Computed values

Ag2Sn3Se8 in C2/m by r²SCAN+rVV10 -> formation energy -0.25 eV/atom
cubic ordered Cs0.25Li0.75NbS3 in Im-3, no. 204 by MACE-MPA-0 (machine-learned potential) -> formation energy -0.83 eV/atom
SrPbSn2O6 in I-42m by PBEsol -> formation energy -1.92 eV/atom
tetragonal Au3Ni4 in I4/mmm, no. 139 by r²SCAN+rVV10 (remark: doubtful: it includes the strain energy of another functional's geometry) -> formation energy 0.10 eV/atom
orthorhombic CoLaGe2 in Cmcm, no. 63 by LDA (remark: doubtful: it includes the strain energy of another functional's geometry) -> formation energy -0.67 eV/atom
monoclinic AgP3O8 in C2/m, no. 12 by mBEEF (remark: doubtful: it includes the strain energy of another functional's geometry) -> formation energy -2.04 eV/atom
orthorhombic Ir2LaSiGe in I212121, no. 24 by PBEsol -> formation energy -0.93 eV/atom
monoclinic ordered Ag2HgSnSe3.5S0.5 in Pm, no. 6 by r²SCAN -> formation energy -0.29 eV/atom
wolframite-type TaGaO4 by rev-vdW-DF2 (remark: doubtful: it includes the strain energy of another functional's geometry) -> formation energy -2.62 eV/atom
MnPtGe in P-6m2 by HSE06 (remark: doubtful: it includes the strain energy of another functional's geometry) -> formation energy -0.51 eV/atom
monoclinic Al3Cu7 in C2/m, no. 12 by HSE06 (remark: doubtful: it includes the strain energy of another functional's geometry) -> formation energy -0.19 eV/atom
hexagonal BiSnAu2 in P-6m2, no. 187 by PBEsol -> formation energy -0.12 eV/atom
LiAlTe2 in I-42d by PBEsol -> formation energy -0.66 eV/atom
orthorhombic Ag4Pd2Ni2Mg in Immm, no. 71 by WC (remark: doubtful: it includes the strain energy of another functional's geometry) -> formation energy -0.01 eV/atom
Y4Ru4Ga in C2/m by HSE06 (remark: doubtful: it includes the strain energy of another functional's geometry) -> formation energy -0.47 eV/atom
V2OH4 in C2/m by vdW-DF2 (remark: doubtful: it includes the strain energy of another functional's geometry) -> formation energy -0.49 eV/atom
monoclinic In2Ag8Mg in C2/m, no. 12 by PBEsol -> formation energy -0.10 eV/atom
C14 Cr2Nb by r²SCAN -> formation energy 0.17 eV/atom; vs lab value: Cr2Nb (Fd-3m): formation enthalpy -8.701 kJ/mol (drop solution calorimetry)
monoclinic FeSeO in P21/c, no. 14 by PBEsol -> formation energy -0.64 eV/atom
orthorhombic ZnCu2GeTe2Se2 in Fmm2, no. 42 by PBEsol -> formation energy -0.22 eV/atom
tetragonal Cd2GeSe4 in I-42m, no. 121 by r²SCAN -> formation energy -0.57 eV/atom
monoclinic ordered Zr1.5Ti0.5CoGe in Pm, no. 6 by PBEsol -> formation energy -0.62 eV/atom
monoclinic AgMo5 in C2/m, no. 12 by HSE06 (remark: doubtful: it includes the strain energy of another functional's geometry) -> formation energy 0.36 eV/atom
monoclinic Pd3IrGe2Si2 in Pm, no. 6 by r²SCAN -> formation energy -0.50 eV/atom
Au2GeBi2 in P-1 by r²SCAN (remark: doubtful: it includes the strain energy of another functional's geometry) -> formation energy 0.11 eV/atom
cubic AlIrTaLi in F-43m, no. 216 by r²SCAN -> formation energy -0.75 eV/atom
Se3S5 in P1 by PBEsol+D3(BJ) -> formation energy 0.01 eV/atom
monoclinic ordered Sn0.5Ge0.5Se0.5Te0.5 in Cc, no. 9 by HSE06 (remark: doubtful: it includes the strain energy of another functional's geometry) -> formation energy -0.19 eV/atom
tetragonal Zr3Si2 in P4/mbm, no. 127 by PBEsol -> formation energy -0.97 eV/atom; vs lab value: formation enthalpy -0.798 eV/atom (298 K)
orthorhombic Ag4CuRh4 in Imm2, no. 44 by PBEsol -> formation energy 0.27 eV/atom
rhombohedral BiSr2SbO6 in R3, no. 146 by PBEsol -> formation energy -2.14 eV/atom
trigonal TiLiTe2 in P-3m1, no. 164 by MACE-MPA-0 (machine-learned potential) -> formation energy -0.85 eV/atom